{"compound": "Ag7 V5", "space_group": "C2/m, monoclinic", "method": "PET-OMat-S (machine-learned potential)", "remark": "without LO-TO splitting", "highest-frequency Γ mode without LO–TO splitting [cm^-1]": 239}
{"compound": "B2 Ge1 Hg1 O6", "space_group": "R-3, rhombohedral", "system": "biaxial ε_∥ = -2.25%, (11-20) plane", "method": "PBEsol", "electron effective mass [m_e]": 0.48}
{"compound": "Au3 Mn2 Ni3", "space_group": "Pmmm, orthorhombic", "method": "MACE-MPA-0 (machine-learned potential)", "volume [Å³ per atom]": 14}
{"compound": "Sb3 Sn1", "space_group": "R-3m, rhombohedral", "system": "under uniaxial strain of -1% in the [11-20] direction", "method": "r2SCAN", "volume [Å³ per atom]": 31}
{"compound": "Bi3 Ni1 Pt1", "space_group": "P21/m, monoclinic", "system": "external pressure of 4 GPa", "method": "PBEsol", "electronic DOS in a window of about ±0.2 eV centered on the Fermi energy [states/eV per atom]": 0.471}
{"compound": "Cd2Zn4STe2Se3", "space_group": "Cm", "method": "r2SCAN", "volume [Å³ per atom]": 26}
{"compound": "Cu1 Fe1 O2", "space_group": "P63/mmc, hexagonal", "system": "↑↑↓↓ spin order", "method": "MN15-L", "largest single-site spin moment (m_max) [μ_B]": 1.124, "measured": "Cu1 Fe1 O2 (R-3m): ordered moment = 4.4 μB (for Fe, by neutron diffraction)"}
{"compound": "Co1 Ge1 Mn1 Rh1", "space_group": "F-43m, cubic", "system": "under uniaxial strain of -1% in the [111] direction", "method": "PBEsol+DMFT", "calculated band gap [eV]": 0.0}